Computed values

| Formula | Symmetry | Case | experimental value | Method | Volume per atom [Å^3/atom] |
|---|---|---|---|---|---|
| Hf5C2N3 | C2/m | -1.5% biaxial strain in the (001) plane | - | MACE-MPA-0 (machine-learned potential) | 11.7 |
| MgIn | P4/mmm | +2% biaxial strain in the (110) plane | unstrained MgIn (P4/mmm): volume 23.03 Å³/atom (diffraction) | revTPSS | 23.1 |
| CoFe | C2/m | - | CoFe (Pm-3m): volume 11.66 Å³/atom (diffraction) | SevenNet-0 (machine-learned potential) | 11.3 |
| MgZn2Te3 | P3m1 | -1.6% biaxial strain in the (11-20) plane | - | GGA-PBEsol | 29.2 |
| CsCl-type lithium auride | - | - | - | r2SCAN+rVV10 | 14.6 |
| ordered Hf$_{0.75}$Ti$_{0.25}$O$_{2}$ | Pm$\bar{3}$m | - | - | PBE+U | 10.6 |
| Sn$_{2}$P | I4$_{1}$/amd | +2.25% biaxial strain in the (001) plane | - | PET-MAD-S 1.6 (machine-learned potential) | 24.1 |
| ordered Sc$_{0.4}$In$_{0.4}$Al$_{0.2}$N | R3m | +0.8% biaxial strain in the (0001) plane | - | PET-OMat-S+D3(BJ) (machine-learned potential) | 11.4 |